GaInPd4Nb2 [Pmmm] by PBEsol => density of states within about 0.4 eV of the Fermi level 0.649 states/eV per atom
WMoSeTe3 [Pmm2], neutral W vacancy (next to 2 Se and 4 Te), 24-atom cell, from the pure elements by HSE06 (remark: doubtful: it includes the strain energy of another functional's geometry) => formation energy 3.9 eV
Zn2Si2PAs3 [C2] by r2SCAN => theoretical widest gap near the Fermi level 1.415 eV, theoretical gap between filled and empty levels 1.415 eV
PdLaMgSi2 [I-4m2], (100) surface plane, 12.5 Å film by HSE06 => theoretical band gap 0.0 eV
Al3CoRhIr [P4mm] by PBEsol+SOC => density of states within about 0.2 eV of the Fermi level 0.292 states/eV per atom, largest spin moment on one atom 0.295 μB, largest orbital moment on one atom, in size 0.011 μB
Pd2PtBa [C2/m], N_i[0], 36-atom cell, from the pure elements by PET-MAD-S 1.6 (machine-learned potential) => formation energy 1.4 eV
NiO2F [C2221], (110) surface plane, 7.9 Å film by r2SCAN => largest spin moment on one atom 1.627 μB
Eu2IrPt3 [R-3m] by PBEsol => theoretical band gap 0.0 eV
lanthanum stannate pyrochlore, Cr_Sn, 1 in 8 by DD-r2SCANH => theoretical widest gap near the Fermi level 3.644 eV, theoretical gap between filled and empty levels 3.644 eV, net spin moment of the cell 2 μB, largest spin moment on one atom 1.881 μB; vs lab value: undoped La2Sn2O7 (pyrochlore, Fd-3m): band gap = 4.3 eV
In2Ir2O7 [Fd-3m] by HSE06 => formation energy -1.1 eV per atom
Zn2Au4Ce [I4/mmm] by mBEEF => magnetic moment 0.2 μB per atom
In4La3Ge [I4/mcm], Si_Ge, 1 in 4 by PBEsol => substitution energy 0.4 eV
Mo5W2Nb5 [C2/m] by optB88-vdW => density of states within about 0.4 eV of the Fermi level 0.613 states/eV per atom
Al3InP4 [Pc] by r2SCAN => lattice constant a 7.577 Å, lattice constant b 6.819 Å, lattice constant c 7.568 Å
AuPd4Nb5 [P4/mmm], (110) surface plane, 5.9 Å film by r2SCAN => density of states within about 0.2 eV of the Fermi level 0.769 states/eV per atom
NbTa8 [I4/mmm], (110) surface plane, 13.9 Å film by HSE06 => work function 4.9 eV
TiPtSi2 [Pmn21], (100) surface, 10.0 Å film by HISS+SOC => work function 4.4 eV
Pd4BaB [Pnma], (001) surface plane, 17.9 Å film by LDA => work function 3.3 eV
MgZn5O6 [P2], Cu substituting for Zn (site 1 of 3), 1 in 10 by HSE06 => theoretical widest gap near the Fermi level 2.684 eV, theoretical gap between filled and empty levels 2.684 eV, net spin moment of the cell 1 μB, largest spin moment on one atom 0.769 μB
MnBa3N3 [P63/m], (0001) surface plane, 13.6 Å film by r2SCAN+rVV10 => work function 2.5 eV
MgRbAs [P4/nmm] by r2SCAN+D4 => theoretical band gap 1.6 eV
Zn3Ta2O8 [C2/c], La substituting for Ta, 1 in 4 by HSE06 (remark: doubtful: a hybrid seldom loses a moment, so this one has probably kept a false state from its start) => theoretical widest gap near the Fermi level 2.847 eV, theoretical gap between filled and empty levels 1.980 eV, net spin moment of the cell 0.000 μB, largest spin moment on one atom 0.805 μB; vs lab value: undoped Zn3Ta2O8 (C2/c): band gap = 4.5 eV (powder, UV-Vis diffuse reflectance)
WB2 (tungsten diboride) [R-3m] by PBEsol => theoretical band gap 0.0 eV; vs lab value: WB2 (P63/mmc): band gap = 0 eV (metallic, no gap)
Ni6Ir2Mn [P-1], (100) surface plane, 8.6 Å film by r2SCAN (remark: not the ground state) => density of states within about 0.2 eV of the Fermi level 0.953 states/eV per atom, spin polarisation near the Fermi level -51.13 %, largest spin moment on one atom 3.779 μB
TaW3S7Te [P1], neutral S vacancy (site 4 of 7), 24-atom cell, from the pure elements by r2SCAN+D3(BJ) => formation energy 3.5 eV
SnAg4Au4 [I4/mmm], (110) surface plane, 18.9 Å film by PBEsol => work function 4.6 eV
AgLuTe2 [P-421m], (101) surface plane, 7.7 Å film by HSEsol => electron affinity 3.7 eV
Sc2C (discandium carbide) [P-3m1], Li_Sc, 1 in 18 by vdW-DF2 => substitution energy 1.0 eV
CoAsO4 [Imma], (110) surface plane, 4.0 Å film by PET-OMat-S (machine-learned potential) => surface energy 0.5 J/m²
ZrLu2O5, (001) thin film, about 11 Å thick (on the ordered crystal's own axes), with La for the outermost Lu by HSE12s+SOC => ionization energy 4.0 eV
VMo4GeSi2 [I4/mcm], (101) surface, 10.8 Å film by HSEsol (remark: doubtful: it includes the strain energy of another functional's geometry) => surface energy 2.6 J/m²
AgBr3 [R-3m], (11-20) surface plane, 4.2 Å film by PET-OMat-S+D3(BJ) (machine-learned potential) => surface energy 0.2 J/m²